Within r2SCAN, Al₃Ti₅ (I4/mmm) is found to have a magnetization M of 0.00 μB per atom.

Within r2SCANh, Cs2PtAu2(CN)4 (C2/m) is found to have a ΔHf of -0.04 eV atom⁻¹.

PdLa₄O₇ (C2/m) was studied in PBE, where its magnetization M equals 0.00 μB per atom.

Within r2SCAN, Pt₃Sr₂O₈ (C2/m) is found to have an average volume per atom of 12.7 A^3/atom.

Within PBE, FeTa2O6 (R3) is found to have a density of 7.58 g/cm3, a formation energy ΔEcp relative to the most competing phases of 76 meV per atom and an E_coh per atom of 6.81 eV atom⁻¹. Experiment gives FeTa2O6 (tapiolite (trirutile), P42/mnm) a density of 8.17 g/cm³ (calculated from X-ray cell).

Within PBE, CoLiAsO₄ (Pc) is found to have a magnetization M of 0.00 μB per atom.

Within r2SCAN+U, gamma-MnO(OH) (P21/c) is found to have a largest local moment of 3.33 Bohr magnetons, a magnetic polarization J of 0.00 T and an energy of the lowest non-ferromagnetic order relative to the ferromagnetic state of -37 meV per magnetic atom.

WZrC₂ (P6₃/mmc) was studied in r2SCAN, where its ΔHf equals -0.56 eV atom⁻¹.

Within r2SCAN, Tl3IrF6 (P-3m1) is found to have a density of 7.05 g/cm3, a formation energy ΔEcp relative to the most competing phases of 45 meV per atom and an E_coh per atom of 3.67 eV atom⁻¹.

Within r2SCAN+rVV10, V₅K₄O₁₄ (C2) is found to have a ΔHf of -2.56 eV atom⁻¹.

Within HSE06, ThSr₂Te₄ (I4̄2d) is found to have a theoretical Eg^dir of 1.94 eV.

Within HSE06, AgIr(PO4)2 (P-1) is found to have an average volume per atom of 12.3 A^3/atom.

AgS₄ (C2/c) was studied in PBE, where its magnetization M equals 0.00 μB per atom.

Ga₂LiSbO₆ (P1) was studied in r2SCAN+U, where its magnetization M equals 0.00 μB per atom.

OsNiTi₂ (Fm3̄m) was studied in r2SCAN, where its modulus of the electron spin polarization P(EF) equals 19 %.

Within r2SCAN+U, CrInRb₂Cl₆ (Fm3̄m) is found to have a density of 3.14 g/cm3 and a formation energy ΔEcp relative to the most competing phases of 50 meV per atom.

Y6PtSb2 (P-62m) was studied in r2SCAN, where its density equals 6.50 g/cm3, its E_coh per atom equals 4.93 eV atom⁻¹ and its total DOS at the Fermi energy equals 0.575 per eV per atom.

CoCsO₂ (P2₁) was studied in r2SCAN+U, where its largest local moment equals 2.69 Bohr magnetons, its magnetic polarization J equals 0.00 T and its energy of the lowest non-ferromagnetic order relative to the ferromagnetic state equals -180.1 meV per magnetic atom. In the lab, CoCsO2 (Cmce) shows an ordered moment of 2.628 μB (for Co, 300 K, neutron powder diffraction).

Within HSE06, LiBH4 (P42/nmc) is found to have a theoretical Eg^dir of 7.09 eV.

Within r2SCAN+rVV10, AuAgI₂ (P4̄2m) is found to have a ΔHf of -0.14 eV atom⁻¹.

PaOClF₂ (Pnma) was studied in r2SCAN+rVV10, where its ΔHf equals -3.57 eV atom⁻¹.

Within r2SCAN, WVNaO₆ (Cm) is found to have a magnetization M of 0.00 μB per atom.

MgCu₂SiTe₄ (P4̄2m) was studied in HSEsol, where its theoretical electronic band gap equals 0.47 eV.

Within r2SCAN, K₂TiTe₃O₉ (P6₃/m) is found to have a ΔHf of -1.71 eV atom⁻¹.